PBEsol gives an atomically thin sheet of Mo2ZrO8 (uniaxial strain of +0.8% in the sheet plane, transverse to the shortest primitive vector) a total energy per atom referenced to zero strain of 0.150 meV atom⁻¹ and a 2D uniaxial stress σ (positive in tension) of 0.440 N/m.
PBE+U gives CrCo2Sr5O10 [Cm, no. 8] a largest single-site spin moment (m_max) of 2.900 μB.
PBE predicts that MnFe3Pd2Pt2 [P4mm] (on the lattice of MnFe3Pd2Ni2) has an average nearest-neighbor distance ⟨d_NN⟩ of 2.602 angstrom and an average distance from the Pt site to its 12 nearest neighbors of 2.637 angstrom.
HSE06@PBE predicts that ZnMgO2 [R3m, no. 160] has a calculated minimum direct band gap of 3.456 eV. Experiment gives ZnMgO2 (alloy, P63mc) a band gap of 4.5 eV (film).
SCAN predicts that MgCl2 [Pnnm, no. 58] has a cell volume per atom of 21 Å^3/atom. In experiments on MgCl2 (P-3m1), the volume is 22.68 Å³/atom (diffraction).
PBE gives Fe2LuO4 [C2/m, no. 12] (under biaxial strain of -2% in the (001) plane) a largest single-site spin moment (m_max) of 3.566 μB, a total energy per atom referenced to zero strain of 7.594 meV atom⁻¹ and an average in-plane stress (tensile positive) of -4.112 GPa.
PBE gives CrLaKO4 [Cmmm, no. 65] (Amm2 ordering, 67% unlike pairs) a cell volume per atom of 13 Å^3/atom.
LDA predicts that SnPbSe2 [R3m, no. 160] has a cell volume per atom of 31 Å^3/atom.